With HSE06+D3(BJ), we obtain for a Nb-on-In substitution (Nb_In) in beta-indium(II) selenide (substitution level 1/16) a calculated largest gap near EF of 1.125 eV, a calculated highest occupied to lowest unoccupied eigenvalue gap of 1.125 eV, a net spin magnetization integrated over the cell of 2 Bohr magnetons and a largest local magnetic moment (spin contribution) of 1.321 Bohr magnetons. As measured, undoped InSe (P63/mmc) has a band gap of 1.28 eV. Calculations on a neutral missing In atom (v_In) (site 2 of 2) in ZnIn2TiO6 (R3, #146) (40-atom simulation cell) with DFT (r2SCAN) yield a calculated largest gap near EF of 2.255 eV and a calculated highest occupied to lowest unoccupied eigenvalue gap of 0.343 eV. Calculations on a S-on-O substitution (S_O) (site 1 of 2) in MgAl2TiO6 (R3, #146) (substitution level 1/24) with hybrid DFT (HSE06) yield a calculated largest gap near EF of 3.960 eV and a calculated highest occupied to lowest unoccupied eigenvalue gap of 3.960 eV. With hybrid DFT (HSE06), we obtain for MnAlB (C2/m, #12) a calculated largest gap near EF of 0.658 eV and a calculated highest occupied to lowest unoccupied eigenvalue gap of 0.658 eV. With rVV10, we obtain for As substituting for Se (site 6 of 6) in W2Se3Te (P1) (1 in 12) a calculated largest gap near EF of 0.697 eV and a calculated highest occupied to lowest unoccupied eigenvalue gap of 0.000 eV. With hybrid DFT (HSE06), we obtain for delafossite copper(I) gallium oxide (R-3m, #166) a calculated largest gap near EF of 2.423 eV and a calculated highest occupied to lowest unoccupied eigenvalue gap of 2.423 eV. Experimentally, it has a band gap of 2.55 eV (powder, optical absorption). With GAM, we obtain for Cl substituting for S (site 2 of 5) in MgCd4S5 (Cm) (1 in 15) (remark: doubtful: the moment doesn't fit the electron count, so bands are partly filled on this k-mesh) a calculated largest gap near EF of 1.281 eV and a calculated highest occupied to lowest unoccupied eigenvalue gap of 0.000 eV. Calculations on CdSnO3 (cadmium metastannate) (Pnma, #62) with ωB97X yield a calculated largest gap near EF of 7.465 eV and a calculated highest occupied to lowest unoccupied eigenvalue gap of 7.465 eV. When it is measured, the band gap is 3.0 eV (powder). With hybrid DFT (HSE06), we obtain for a Re-on-Ag substitution (Re_Ag) in chalcopyrite silver gallium diselenide (25% Re-doped) a calculated largest gap near EF of 0.215 eV and a calculated highest occupied to lowest unoccupied eigenvalue gap of 0.000 eV. Experiment gives undoped AgGaSe2 (I-42d) a band gap of 1.8 eV. Calculations on Pb3Cd2S5 (C2/m, #12) with hybrid DFT (HSE06) yield a calculated largest gap near EF of 1.475 eV and a calculated highest occupied to lowest unoccupied eigenvalue gap of 1.475 eV. With hybrid DFT (HSE06), we obtain for a Ge-on-N substitution (Ge_N) in Ba3ZnN2O (P4/mmm, #123) (substitution level 1/8) a calculated largest gap near EF of 0.864 eV, a calculated highest occupied to lowest unoccupied eigenvalue gap of 0.000 eV, a net spin magnetization integrated over the cell of 1 Bohr magnetons and a largest local magnetic moment (spin contribution) of 0.183 Bohr magnetons. Calculations on a neutral missing Ra atom (v_Ra) in Ra2ZnBi2 (C2/c, #15) (30-atom simulation cell) with hybrid DFT (HSE06) yield a calculated largest gap near EF of 0.706 eV and a calculated highest occupied to lowest unoccupied eigenvalue gap of 0.000 eV.